Calculated properties

crystal & space group & case & theory & remark & result & experimental value \\
\hline
cubic SrY$_{3}$Te$_{4}$ & Pm$\bar{3}$m & - & r2SCAN & - & transparency bandwidth above the lowest plasmon energy 0.00 eV; energy width of the hyperbolic regime 0.00 eV; chroma √(a*² + b*²) 41; CIELAB lightness 36; red–green coordinate a* 36; b* color value (+ yellow, − blue) -20 & - \\
cubic YOs$_{2}$ & Fd$\bar{3}$m & - & r2SCAN & - & formation energy per atom -0.28 eV/atom & YOs2 (P63/mmc): formation enthalpy -74.4 kJ/mol (powder, direct synthesis calorimetry at 1473 K) \\
orthorhombic Ag$_{2}$O$_{3}$ & Fdd2 & - & r2SCAN & - & compression modulus 95 GPa & - \\
tetragonal LuAlF$_{6}$ & P4$_{2}$/mcm & - & r2SCAN & - & calculated energy band gap 8.26 eV & - \\
TaPt3 & Pmmn & - & r²SCAN+rVV10 & - & formation energy per atom -0.77 eV/atom & - \\
orthorhombic Ba$_{2}$Mg$_{2}$SnN$_{4}$ & Ibam & temperature: 300, bands: hse06, carriers: electrons, doping: 19 & AMSET (r²SCAN's bands fitted to HSE06's, with spin-orbit coupling) & - & μ$_{e}$ (AMSET, 300 K) 45 cm2/V·s; AMSET-calculated n-type mobility at 300 K along the axis with the second-highest mobility 43 cm2/V·s; polar optical phonon (POP) fraction of intrinsic electron scattering at 300 K 100 %; Fröhlich scattering rate for electrons in the pristine material at 300 K 121.1 per ps; AMSET-calculated mobility at 300 K for an electron concentration of 10¹⁹ cm⁻³ 114 cm2/V·s; electron conductivity σ$_{n}$ at 300 K (10¹⁹ electrons/cm³, AMSET) 183 S/cm & - \\
KHgF3 & R3c & - & optB86b-vdW & - & total magnetic moment per atom 0.00 μB/atom & - \\
NaLiB12C2 & Pm & - & G0W0 from r²SCAN & - & minimum direct G0W0 band gap (r2SCAN starting point) 2.79 eV; lowest direct bandgap relative to the fundamental bandgap (one-shot GW from r2SCAN) 0.26 eV & - \\
tetragonal HfTi$_{2}$Te & P4/mmm & - & r2SCAN & - & V/N 19.1 Å³ per atom & - \\
orthorhombic KInF$_{4}$ & Cmc2$_{1}$ & - & r2SCAN & - & V/N 17.3 Å³ per atom & - \\
rhombohedral CaCN$_{2}$ & R$\bar{3}$m & - & HSE06 & - & calculated smallest direct band-gap energy E$_{g}$,dir 5.59 eV; ρ 2.28 g cm⁻³; energy above the lowest-energy combination of other phases -430 meV per atom & density 2.29 g/cm³ (given as specific gravity) \\
cubic Ca$_{3}$AsCl$_{3}$ & Pm$\bar{3}$m & - & r²SCAN+rVV10 & - & ρ 2.68 g cm⁻³; energy above the lowest-energy combination of other phases -26 meV per atom; E$_{coh}$ 4.31 eV/atom & - \\
rhombohedral Pb$_{2}$DySbO$_{6}$ & R$\bar{3}$ & - & r2SCAN & - & ρ 9.16 g cm⁻³ & - \\
orthorhombic Mn$_{3}$B$_{4}$ & Immm & - & PBE & - & total magnetic moment per atom 0.30 μB/atom & - \\
orthorhombic FrTaB$_{2}$O$_{6}$ & Pmn2$_{1}$ & - & r²SCAN, of the electrons alone, at long wavelengths & - & refractive index n 1.816; n$_{max}$ − n$_{min}$ 0.020 & - \\
trigonal LiP & P3$_{2}$21 & - & r²SCAN+D4 & without LO-TO splitting & highest optical phonon frequency at Γ 433 cm⁻¹ & - \\